DFT results

Task: estimate the DFT (r2SCAN) result for InGaAl₄N₃P₃ (space group No. 8).
Answer: a-axis length 18.54 Å, b 3.554 Å, length of lattice vector c 5.755 Å, theoretical density 3.744 g/cm3, ⟨dNN⟩ 2.047 Å and interaxial angle β in the conventional cell 90.10 degrees

Q: What does HISS give for NaInZrF₆ (space group No. 149)?
A: The volume per atom is 19.3 A^3/atom.

Task: estimate the vdW-DF result for Na₂CaSnBr₆ (space group No. 146).
Answer: conduction-band effective mass 1.61 m_e

Task: estimate the v2-sregTM result for delafossite PtCoO₂ (under biaxial strain of +1.2% in the (0001) plane) (remark: doubtful: the average over energy may be far from the value at the Fermi level itself, and can even change the other way).
Answer: DOS within ~0.2 eV of EF 0.119 states/eV per atom

Task: estimate the r2SCAN+D3(BJ)-ATM result for Ba₂Sr₂SbBr₅ (space group No. 71).
Answer: conduction-band effective mass 0.46 m_e

Task: estimate the DFT (PBEsol) result for Y₂Pt₃AuAl₂ (space group No. 156).
Answer: formation energy from the elements -1.08 eV atom⁻¹

Q: What does DFT-LDA give for TiCu4Al (space group F-43m)?
A: The DOS within ~0.2 eV of EF is 0.931 states/eV per atom.

Q: What does DFT (r2SCAN) give for Au₃Cu₂In (space group No. 187)?
A: The G_Hill is 16.61 GPa, the polycrystalline Young's modulus (Hill) is 47.72 GPa, the elastic tensor component C11 is 133.0 GPa, the elastic tensor component C12 is 123.7 GPa, the elastic tensor component C13 is 105.2 GPa and the elastic tensor component C33 is 192.8 GPa.

Q: What does AM05 give for Y₂ScInN₄ (space group No. 139) (P = 9 GPa)?
A: The calculated band gap Eg is 0.62 eV.

Q: What does PET-OMAD-S (machine-learned potential) give for MgZn₃Se₂Te₂ (space group No. 8)?
A: The G_Hill is 20.10 GPa, the polycrystalline Young's modulus (Hill) is 53.15 GPa, the Poisson's ratio (Hill) is 0.322, the polycrystalline P-wave velocity is 3.904 km/s, the shear sound speed (polycrystalline) is 2.001 km/s and the θD^el is 224.7 K.

Task: estimate the DFT (r2SCAN) result for orthorhombic ruthenium diboride (under biaxial strain of +1% in the (010) plane).
Answer: electrical resistivity at 300 K 31.2 μΩ-cm
As measured, unstrained RuB2 (orthorhombic layered, puckered boron honeycomb, Pmmn) has a resistivity of 22.5 μΩ cm (315 K, electrical transport).

Q: What does DFT (PBEsol) give for K2ScInCl6 (space group R-3) (remark: doubtful)?
A: The hole effective mass (harmonic mean over directions) is 1.013 m_e.

Task: estimate the DFT (PBEsol) result for MgCa2F6 (space group P-31m) (remark: without LO-TO splitting).
Answer: maximum zone-center phonon frequency (no LO-TO splitting) 426 cm^-1

Q: What does hybrid DFT (HSE06) give for CaYPd₄In₂ (space group No. 187)?
A: The DOS within ~0.2 eV of EF is 0.474 states/eV per atom.

Q: What does PET-OMat-S (machine-learned potential) give for MnHfF₆ (space group No. 148)?
A: The volume per atom is 17.7 A^3/atom.

Q: What does hybrid DFT (HSE06) give for Hg2SnGeP4 (space group I-4)?
A: The elastic tensor component C13 is 55.55 GPa, the elastic tensor component C33 is 103.1 GPa, the elastic tensor component C44 is 51.14 GPa, the Poisson's ratio (Hill) is 0.273, the polycrystalline P-wave velocity is 4.433 km/s and the shear sound speed (polycrystalline) is 2.479 km/s.

Task: estimate the r2SCAN+D3(BJ)-ATM result for CdMgSeTe (space group No. 24).
Answer: hole effective mass (harmonic mean over directions) 0.387 m_e

Task: estimate the DFT (r2SCAN) result for hafnium digermanide (space group No. 180).
Answer: lowest zone-center optical phonon frequency (negative if imaginary) 85.76 cm^-1

Q: What does SCAN+rVV10 give for Ta4Mo3Pt (space group Pmmm)?
A: The formation energy from the elements is -0.37 eV atom⁻¹.

Task: estimate the hybrid DFT (HSE06) result for K₃SbTe₃ (space group No. 160).
Answer: calculated Eg^dir 1.682 eV and hole effective mass (harmonic mean over directions) 0.725 m_e

Q: What does PET-MAD-S 1.6 (machine-learned potential) give for InGa3PAs3 (space group Amm2)?
A: The lattice thermal conductivity at room temperature, averaged over x, y and z is 17.85 W m-1 K-1 and the isotropic average of the lattice thermal conductivity tensor at room temperature in the absence of isotopic disorder is 18.02 W m-1 K-1.

Task: estimate the PBE0 result for Pb4CdSTe4 (space group R3m).
Answer: calculated Eg^dir 1.641 eV

Q: What does r2SCAN+rVV10 give for AcZn₂PN₄ (space group No. 121) (under biaxial strain of +0.75% in the (100) plane)?
A: The strain energy Es is 1.032 meV per atom and the mean in-plane stress (negative in compression) is 1.755 GPa.

Task: estimate the PET-MAD-S 1.6 (machine-learned potential) result for In₂AlGaN₃Sb (space group No. 8) (constrained to the In₂AlGaN₃As lattice) (remark: without LO-TO splitting).
Answer: maximum zone-center phonon frequency (no LO-TO splitting) 683 cm^-1